Simulation summary

LiInO₂ in P4/nmm, biaxially strained by -0.75% in the (001) plane by PBE+D3(BJ) → energy relative to the unstrained cell 0.821 meV/atom, mean in-plane stress, positive in tension -1.321 GPa
zinc-blende CuBr, under uniaxial strain of +1% in the [111] direction by GFN1-xTB (tight binding) → volume 24.6 Å³/atom; vs expt.: unstrained CuBr (F-43m): volume 23.03 Å³/atom (diffraction)
Co2Ag2In3Al3 in Pm by PET-OMat-S (machine-learned potential) (remark: without LO-TO splitting) → highest zone-center phonon frequency 334 cm-1
AuAg₉InSn in Pm by MACE-MPA-0 (machine-learned potential) → bulk modulus 74 GPa
NiSnP₂O₈ in C2/m by LDA → largest spin moment on one atom 1.579 μB
ZrTiO₄ in P2/c, biaxially strained by +2.4% in the (001) plane by HSE → calculated band gap 4.08 eV; vs expt.: unstrained ZrTiO4 (alloy, Pbcn): band gap 3.65 eV (diffuse reflectance at room temperature)
W2Mo2STe7 in Pm, -2% uniaxial strain along [100] by LDA (remark: doubtful) → hole mass (harmonic mean over directions) 3.161 m_e
GeSi5C6 in P3m1, -4.5% biaxial strain in the (0001) plane, other dimensions held by GGA-PBE → lowest optical phonon at the zone centre (negative if imaginary) 115.0 cm⁻¹
PbMgSe2 in P3m1, on the lattice of PbCdSe2 by rev-vdW-DF2 → hole mass (harmonic mean over directions) 0.839 m_e
L12 YIn₃ by PW91 (remark: doubtful) → mean Fermi velocity 6.701 10⁵ m/s
TlI, 2D form, +6% in-plane biaxial strain by PBE0@PBE → ionization energy 6.52 eV
GdTaP2Cl2 in R-3m by PET-OMat-S (machine-learned potential) → formation energy -0.68 eV/atom